Computed values

## dhcp Al (space group P63/mmc), (0001) surface, 4.7 Å film
EAM (force field) results
surface energy: 0.85 J/m²
lab value: Al (Fm-3m): mean surface energy 0.98 J/m² (solid-vapor surface)

## Ta3NbO10 (space group Pm)
r²SCAN+rVV10 results
calculated widest gap near the Fermi level: 2.281 eV
calculated gap between filled and empty levels: 2.281 eV

## ordered ZrCoP$_{0.5}$Sb$_{0.5}$ (space group R3m, rhombohedral)
PBE results
calculated smallest direct gap: 1.040 eV

## 3C-silicon carbide(110) (space group F-43m, cubic), 6.2 Å film, hydrogen-capped
PBE results
electron affinity: 2.46 eV

## CuAl5 (space group Cmmm), neutral Al vacancy (site 3 of 3), 36-atom cell, Al-rich
SevenNet-0 (machine-learned potential) results
formation energy: 0.26 eV

## alumotantite (aluminium tantalate), neutral missing oxygen atom (v$_{\mathrm{O}}$) (next to 2 Al and 1 Ta), 48-atom cell
r2SCAN results
mean outward shift of the defect site's first shell of neighbours: -0.034 Å
largest shift of a host atom: 0.112 Å

## In$_3$PAsSb(100) (space group Imm2, orthorhombic), 4.4 Å film
r2SCAN results
mean distance to the nearest neighbour: 2.578 Å
distance between the film's outermost nuclei: 4.315 Å
shortest distance between two atoms: 2.481 Å

## Tl2VCS (space group P-6m2)
PW91 results
remark: doubtful: it includes the strain energy of another functional's geometry
formation energy: 0.29 eV per atom

## face-centered cubic gold, substitutional cobalt dopant (Co$_{\mathrm{Au}}$), 6.25% Co
PBEsol results
lattice constant a: 4.056 Å
mean distance from the doped site to its 12 nearest neighbours: 2.826 Å
change in volume per atom: -1.924 %

## ordered Zr$_{0.5}$Ti$_{0.5}$Si (space group Pmc2$_1$, orthorhombic)
RPBE results
density of states within about 0.2 eV of the Fermi level: 0.304 states/eV per atom

## orthorhombic TiNiSi(001) (space group Pnma, orthorhombic), 10.5 Å film
MACE-MPA-0 (machine-learned potential) results
surface energy: 2.47 J/m²

## HfTaC$_2$ (hafnium tantalum carbide) (space group P4/mmm, tetragonal), (110) face, 9.0 Å film
PBEsol results
density of states within about 0.2 eV of the Fermi level: 0.218 states/eV per atom

## hexagonal tungsten mononitride(11-20) (space group P-6m2, hexagonal), 5.7 Å film
r2SCAN results
surface energy: 1.82 J/m²

## CdZn$_2$S$_2$Se(100) (space group I-4m2, tetragonal), 4.0 Å film
PBEsol results
ionization potential: 5.79 eV

## ordered Cd$_{0.25}$Mg$_{0.75}$O (space group Pm, monoclinic)
PBEsol results
density: 4.011 g/cm³
mean distance to the nearest neighbour: 1.993 Å
lattice constant a: 5.293 Å
lattice constant b: 3.333 Å
lattice constant c: 5.852 Å
β of the conventional cell: 90.36 °

## HfSnO4 (space group P-421m), In substituting for Hf, 1 in 4
PBEsol results
remark: doubtful
substitution energy: 7.48 eV

## CdZn$_5$S$_6$ (cadmium zinc sulfide) (space group P3m1, trigonal)
PBE results
lattice constant a: 3.900 Å
lattice constant c: 19.27 Å

## B1 tantalum monocarbide, neutral missing tantalum atom (v$_{\mathrm{Ta}}$), 32-atom cell, Ta-rich
PET-OMAD-S (machine-learned potential) results
formation energy: 4.08 eV

## pyrite-type platinum dibismuthide (space group Pa-3, cubic), silver substituting for platinum (Ag$_{\mathrm{Pt}}$), 25% Ag
r2SCAN results
lattice constant a: 6.833 Å
mean distance from the doped site to its 6 nearest neighbours: 2.905 Å
change in volume per atom: 2.790 %

## ordered MoS$_{0.5}$Se$_{0.5}$Te (space group P3m1, trigonal), neutral sulfur on the selenium site (S$_{\mathrm{Se}}$), 24-atom cell, from the pure elements
LDA results
remark: doubtful: it includes the strain energy of another functional's geometry
formation energy: -0.54 eV

## Cu$_2$PdSn intermetallic (space group P2$_1$/m, monoclinic), (010) face, 4.4 Å film
r2SCAN results
work function: 4.56 eV

## ordered In$_{0.5}$Ga$_{0.5}$N(11-20) (space group R3m, rhombohedral), 6.8 Å film
r2SCAN results
electron affinity: 4.51 eV

## ordered In$_{0.5}$Ga$_{0.5}$P (space group P3m1, trigonal)
PET-OMat-S (machine-learned potential) results
formation energy: -0.29 eV per atom

## Cr2S3 (space group R-3), neutral Cr vacancy (site 3 of 3), 30-atom cell
SCAN results
remark: doubtful: the moment doesn't fit the electron count, so bands are partly filled on this k-mesh
net spin moment of the cell: 1.87 μB
largest spin moment on one atom: 2.738 μB

## GaBAsSb (space group R3m, rhombohedral)
PBEsol results
lattice constant a: 3.840 Å
lattice constant c: 19.07 Å
density: 5.670 g/cm³
mean distance to the nearest neighbour: 2.222 Å
shortest distance between two atoms: 2.078 Å

## In3PSb2 (space group P3m1), Hg substituting for In (next to 4 Sb), 1 in 12
PBEsol results
density of states within about 0.4 eV of the Fermi level: 0.142 states/eV per atom

## D022 VPd$_3$(100) (space group I4/mmm, tetragonal), 5.7 Å film
PBEsol results
surface energy: 2.27 J/m²

## molybdenum monocarbide (MoC), (11-20) slab, about 7 Å thick, with Ge for the outermost C
PBEsol results
work function: 4.73 eV

## ordered Cd$_{0.25}$Hg$_{0.25}$Mg$_{0.25}$Zn$_{0.25}$Se (space group Aem2, orthorhombic)
r2SCAN results
hole mass (harmonic mean over directions): 0.268 m_e

## Au2Cu2InSn (space group I4mm), (100) surface, 6.0 Å film
PBEsol results
density of states within about 0.2 eV of the Fermi level: 0.445 states/eV per atom

## wurtzite MgO (space group P63mc), neutral Mg vacancy, 36-atom cell
PBE results
calculated widest gap near the Fermi level: 3.039 eV
calculated gap between filled and empty levels: 0.000 eV
lab value: undoped MgO (Fm-3m): band gap 7.8 eV

## TiAl, (110) film, about 8 Å thick ({100} on the underlying cubic axes)
PBEsol results
density of states within about 0.2 eV of the Fermi level: 1.116 states/eV per atom